Computed values

iron(II) bromide (FeBr2) [C2/m] (same cell size and shape as MnBr2) was studied in HSE06 (remark: doubtful), where its computed band gap Eg equals 3.09 eV.

Ba2BiTaO6 [R-3] (pressurized to 6 GPa) was studied in DD-RSH-CAM, where its computed minimum direct band gap equals 4.069 eV and its median photon energy hν for optical transitions equals 9.014 eV. In the lab, Ba2BiTaO6 (R-3) shows a band gap of 3.2 eV (film, 40 nm, optical absorption).

ordered Mg0.5Zn0.5O [R3m] was studied in r2SCAN (remark: without LO-TO splitting), where its highest-frequency Γ mode without LO–TO splitting equals 630 cm^-1.

Within PET-MAD-S 1.6 (machine-learned potential), Sc3AlGaN5 [Imm2] is found to have an incompressibility of 210 GPa.

NbCo3NiAg [Cm] (ordered Cm structure with 42% unlike-atom pairs) was studied in r2SCAN, where its density of states N(E) averaged over approximately EF ± 0.4 eV equals 0.901 states/eV per atom, its spin polarization around the Fermi energy equals -42.83 % and its maximum site-projected spin moment equals 1.772 μ_B.

Zn3SSe2 [P3m1] was studied in r2SCAN, where its crystal density equals 4.939 g/cm3, its mean nearest-neighbor separation equals 2.395 Å, its a-axis lattice constant equals 3.940 Å, its lattice constant c equals 19.31 Å and its mean Zn-site bond distance (CN = 4) equals 2.414 Å.

Within PBEsol, In3Al2Sb3As2 [Cm] (pressurized to 2 GPa) is found to have an average volume per atom of 28.5 Å³/atom.

Within HISS, C2N2S2Se [Pnma] (ε_biax = +3.6% in the (001) plane, all other strains zero) is found to have a computed band gap Eg of 3.80 eV.

Within HSE06+D3, C2HCl5 [Pnma] (pressurized to 0.5 GPa) is found to have a computed minimum direct band gap of 6.303 eV.

Mg2ZnO3 [I4/mmm] (biaxially strained by +1% in the (100) plane) was studied in LDA, where its average volume per atom equals 9.5 Å³/atom.

Within r2SCAN+rVV10, C26H18N4Ni [Cmc21] (pressurized to 1 GPa) (remark: doubtful) is found to have an a-axis lattice constant of 20.11 Å, a unit cell dimension b of 12.60 Å, a lattice constant c of 6.604 Å and a relative volume change of -5.471 %. Experiment gives C26H18N4Ni (Cmc21) a = 20.428, b = 12.905, c = 6.973 Å (150 K, diffraction, on the paper's own axes).

Within HSE06, In2Zn2O5 [P-3m1] is found to have a computed minimum direct band gap of 2.568 eV.